## tetragonal Na₅CoO₂Se [P4/mmm]
r2SCAN+rVV10 results
theoretical band gap: 1.14 eV

## cubic Y₃InN [Pm3̄m]
r²SCAN results
theoretical band gap: 0.00 eV

## fcc elemental lead
r²SCAN results
theoretical band gap: 0.00 eV
observed: band gap 0 eV (a metal, no gap)

## trigonal Mg₂HgF₆ [P3̄1m]
DD-r2SCANH with spin-orbit coupling results
theoretical band gap: 8.01 eV

## Sc3Zr2In3 [Immm]
r²SCAN results
theoretical band gap: 0.00 eV

## orthorhombic MgCd₂O₃ [Cmcm]
DD-r2SCANH with spin-orbit coupling results
theoretical band gap: 2.51 eV

## orthorhombic Tl₂Cu₂SnTe₄ [Fmm2]
HSE06 results
theoretical band gap: 0.79 eV

## β-aluminium trifluoride
DD-RSH-CAM results
theoretical band gap: 15.64 eV
observed: AlF3 (R-3c): band gap 11.0 eV (approximate value)

## Hg2ZnTe3 [Imm2]
HSE06 results
theoretical band gap: 0.54 eV

## monoclinic lithium dysprosium tungstate [P2/c]
HSE06 results
remark: 4f levels left out
theoretical band gap: 5.20 eV

## monoclinic YScO₂(O₂) [Cm]
HSE06 results
theoretical band gap: 5.47 eV

## M-type gadolinium orthotantalate [C2/c]
HSE06 results
theoretical band gap: 5.73 eV

## CdZnSe2 [P-4m2]
r²SCAN results
theoretical band gap: 1.29 eV
observed: CdZnSe2 (alloy, F-43m): band gap 2.1 eV (experimental value quoted from Adachi's 2009 compilation)

## tetragonal Zn₂SnSe₄ [I4̄2m]
an optimally tuned hybrid with spin-orbit coupling results
theoretical band gap: 2.25 eV

## La3BiO7 [Cmcm]
DD-RSH-CAM with spin-orbit coupling results
theoretical band gap: 3.83 eV

## monoclinic ScNb₄C₄ [C2/m]
r²SCAN results
theoretical band gap: 0.00 eV

## monoclinic NbS₂Cl₂ [C2/m]
r2SCAN+rVV10 results
theoretical band gap: 1.64 eV
observed: band gap 1.89 eV (single crystal, 298 K, indirect, optical absorption)

## tetragonal AgCd₂AlTe₄ [I4̄]
DD-RSH-CAM with spin-orbit coupling results
theoretical band gap: 1.75 eV

## monoclinic SnTe₅ [P2/m]
HSE06 results
theoretical band gap: 0.00 eV

## perovskite ScRhO₃
DD-r2SCANH with spin-orbit coupling results
theoretical band gap: 2.62 eV

## beta-Y2Si2O7 [C2/m]
HSE06 results
theoretical band gap: 6.59 eV

## monoclinic Gd₃BiO₃ [C2/m]
HSE06 results
theoretical band gap: 0.82 eV

## trigonal iron thiogallate [P3̄m1]
r2SCAN+rVV10 results
theoretical band gap: 0.65 eV

## In5As3Se3 [Cm]
HSE06 results
theoretical band gap: 1.12 eV

## orthorhombic Li₂CdGeO₄ [Pmn2₁]
r2SCANh results
theoretical band gap: 3.98 eV

## monoclinic stannic selenate [C2/c]
r2SCAN+rVV10 results
theoretical band gap: 3.04 eV

## triclinic BaSbSe₂F [P1̄]
DD-RSH-CAM with spin-orbit coupling results
theoretical band gap: 2.20 eV

## orthorhombic Dy₂HfS₅ [Pnma]
r²SCAN results
remark: 4f levels left out
theoretical band gap: 1.52 eV

## monoclinic Mg₅VO₆ [C2/m]
HSE06 results
theoretical band gap: 3.24 eV

## tetragonal Na₂MgSnTe₄ [I4̄2m]
HSE06 results
theoretical band gap: 1.26 eV

## Zn3In2Te6 [Cm]
HSE06 results
theoretical band gap: 1.52 eV

## YAB (yttrium aluminium borate)
r²SCAN results
theoretical band gap: 6.10 eV
observed: optical gap 7.5 eV (ultraviolet transmission cutoff)